Calculated properties

At the DFT (PBEsol) level, Ba₃In₂As₄ (C2/m, monoclinic) shows a B0 of 33 GPa.

According to DFT (PBEsol), CdHgMg₂SSe₃ (Cm, monoclinic) has a calculated energy gap of 0.60 eV.

At the HSE06 hybrid DFT level, the MnNi₅(10-10) surface (P-62m, hexagonal) (11.1 Å thick layer) shows a total magnetic moment per atom of 1.38 μB/atom.

At the GFN1-xTB (tight binding) level, NbW₃S₆Se₂ (P-6m2, hexagonal) shows a density of states N(E) averaged over approximately EF ± 0.4 eV of 0.339 states/eV per atom.

According to HSE06 hybrid DFT, Pb-site In (InPb) in PbBiO₂F (P2₁/m, monoclinic) (1/6 substitution) has a calculated highest occupied to lowest unoccupied eigenvalue gap of 1.244 eV, a total spin moment ms of the cell of 1 Bohr magnetons and a maximum atom-resolved spin moment of 0.158 Bohr magnetons.

According to DFT-LDA, Nb₈Sn (I4/mmm, tetragonal) has a calculated energy gap of 0.00 eV.

At the optB88-vdW level, Sc₄PTeS₂ (Imma, orthorhombic) shows a calculated energy gap of 0.00 eV.

According to EAM (force field), Ag₂CuAl₄ (Imm2, orthorhombic) (remark: without LO-TO splitting) has a highest optical phonon frequency at Γ of 281 cm-1.

According to r2SCAN meta-GGA, Ca₂AgC (Cmcm, orthorhombic) has a density of states N(E) averaged over approximately EF ± 0.4 eV of 0.600 states/eV per atom.

At the DFT (PBEsol) level, La-site K (KLa) in LaCu₄In (F-43m, cubic) (1/4 substitution) shows an energy of substitution of 2.56 eV.

According to WC, TiAl2 (I41/amd) has an atomic volume of 15.7 Å³ per atom. In experiments on TiAl2 (Cmmm), the volume is 16.09 Å³/atom (diffraction).

According to rVV10, CaGe₂As₂ (R-3m, rhombohedral) has a lowest Γ-point phonon frequency excluding acoustic modes (imaginary reported as negative) of 60.08 cm-1.